Simulation summary

With r²SCAN+rVV10, we obtain for hexagonal nickel monoantimonide a formation energy of -0.27 eV per atom. Experimentally, NiSb (P63/mmc) has a formation enthalpy of -20 kcal/mol (298 K).
Calculations on Al2TeO6 in P-31m with r²SCAN+rVV10 with independent particles and G0W0's gap, at long wavelengths yield a long-wave birefringence by independent particles of 0.034 and a long-wave refractive index by independent particles of 1.83.
With DFT-r2SCAN, we obtain for RbZn4As2P in P4/mmm an electron-phonon coupling λ with 0.05 holes per atom in r2SCAN of 0.23, a logarithmic mean energy of the phonons that couple with 0.05 holes per atom in r2SCAN of 11.1 meV, a superconducting temperature by anisotropic theory with 0.05 holes per atom in r2SCAN of 0.0 K and a superconducting temperature with 0.05 holes per atom in r2SCAN of 0.0 K.
Calculations on SnF3 in R-3 with DFT-HSE06 yield a computed least direct gap of 4.74 eV.
With DFT-PBEsol, we obtain for BaTlGeH in P3m1 a density of 7.09 g/cm³.
With a fit to the RPA's screening (on r²SCAN's bands), we obtain for Li3PS4 in R3m an inverse range of the screening of 1.23 Å⁻¹.
With r²SCAN+rVV10, we obtain for SrPd2As2 in P4/mmm a volume of 19.9 Å³ per atom.
With HSE06+D3, we obtain for TlOH in Pnma a volume of 17.0 Å³ per atom.
With DFT-r2SCAN, we obtain for TiOF2 in Pm an electronic permittivity of 3.43, a lowest optical vibration of 98 cm⁻¹, a highest vibration at Γ, with the longitudinal shift of 1032 cm⁻¹, a largest principal refractive index of 2.10 and a largest principal Born charge of Ti of 8.36 e.
Calculations on ThNiIn in P-62m with DFT-r2SCAN yield a magnetic moment of 0.00 μB per atom.
With HSE06+D3, we obtain for GaSI in Pca21 a formation energy of -0.71 eV per atom.
With r²SCAN+rVV10, we obtain for molybdenum(IV) telluride (MoTe2) in P2_1/m a density of 7.45 g/cm³, an energy above competing phases of 15 meV/atom, a cohesive energy of 3.96 eV/atom and a states at Fermi level of 0.21 per eV per atom. Measurements on it find a density of 7.67 g/cm³ (β, monoclinic). Measurements on MoTe2 (P63/mmc) find a cohesive energy of 4.05 eV per atom (heats of formation).
With DFT-HSE06, we obtain for ZrGeTe3Se in Pmn2_1 a computed band gap of 1.23 eV.
With DFT-r2SCAN, we obtain for rhombohedral double perovskite Sr2CrOsO6 a hole mass in the heaviest direction of 2.18 mₑ, a holes' distance to the next band at their edge of 0.04 eV, an electrons' least distance to the next band, among the states near their edge of 0.02 eV and a holes' least distance to the next band, among the states near their edge of 0.01 eV.
Calculations on LuSe3 in Cmcm with r²SCAN+rVV10 yield a least plasma energy over polarisations of 0.61 eV, a share of sunlight that a flat surface absorbs of 65 %, a plasmonic quality −ε1/ε2 at 633 nm of 0.00 and a reflectance at 633 nm of 27 %.
With DFT-r2SCAN, we obtain for tantalum dihydride (TaH2) in Fm-3m a density of 13.25 g/cm³, a cohesive energy of 4.30 eV/atom and a states at Fermi level of 0.35 per eV per atom.
With r²SCAN with spin-orbit coupling, we obtain for TaOsGe in F-43m a mean spin splitting at the Fermi level in r2SCAN of 131 meV.
Calculations on Ra4PtSe3 in P4/mmm with r²SCAN+rVV10 yield a density of 7.28 g/cm³, an energy above competing phases of 49 meV/atom and a cohesive energy of 4.44 eV/atom.
With DFT-r2SCAN, we obtain for Sc2Zr2MoTc7 in R3m a density of 8.55 g/cm³, an energy above competing phases of 28 meV/atom, a cohesive energy of 6.04 eV/atom and a states at Fermi level of 0.95 per eV per atom.
Calculations on RbAuS2 in P4/mbm with r²SCAN+rVV10 (remark: without LO-TO splitting) yield a highest zone-center phonon of 333 cm⁻¹.
Calculations on La3ScSb3Te2 in P63/mcm with r²SCAN+rVV10 yield a volume of 29.1 Å³ per atom.
With DFT-r2SCAN, we obtain for L12 Pt3Zn a magnetic moment of 0.00 μB per atom.
With DFT-HSE06, we obtain for ZnGe2Se3 in R3m a computed band gap of 1.36 eV.
Calculations on barium digermanide (BaGe2) in P4_332 with DFT-r2SCAN yield a volume of 27.9 Å³ per atom. As measured, BaGe2 (I41/amd) has a volume of 27.93 Å³/atom (diffraction).
With the Bethe-Salpeter equation (on r²SCAN's bands), we obtain for bromine chloride (BrCl) in Cmcm a binding energy of the lowest singlet exciton by the Bethe-Salpeter equation of 1.333 eV, a height of the first bright exciton above the lowest singlet of 1005 meV, a total oscillator strength of the first bright exciton of 17.44 per nm³, a best-polarised oscillator strength of the first bright exciton of 52.3 per nm³ and a height of the lowest singlet exciton above the lowest triplet of 573.5 meV.
With DFT-r2SCAN, we obtain for NaCaSb in Pnma a computed band gap of 1.52 eV.
With r²SCAN+rVV10, we obtain for CuPt-ordered In0.5Ga0.5As in R3m a density-of-states mass of the electrons of 0.03 mₑ, an electron mass in the lightest direction of 0.03 mₑ, an electron mass in the heaviest direction of 0.05 mₑ, an electrons' distance to the next band at their edge of 1.27 eV, a density-of-states mass of the holes of 0.88 mₑ and a hole mass in the lightest direction of 0.25 mₑ.
With DFT-PBEsol, we obtain for ZrBeB in P-6m2 a formation energy of -0.61 eV per atom.
With DFT-r2SCAN, we obtain for sodium nitrite (NaNO2) in Imm2 a volume of 12.9 Å³ per atom. Measurements on it find a volume of 13.00 Å³/atom (30 K, diffraction).
Calculations on K2SbAs2 in C2/m with DFT-PBE yield a magnetic moment of 0.00 μB per atom.
Calculations on TiAu3 in Pmmn with DFT-r2SCAN yield a formation energy of -0.35 eV per atom.
With phonons at Γ and the response to a field (r²SCAN+rVV10), we obtain for chalcopyrite ZnSiP2 in I-42d (temperature: 300, carriers: electrons, doping: 19) a static permittivity, as AMSET was given it of 11.2 and a polar phonon's effective energy of 50 meV.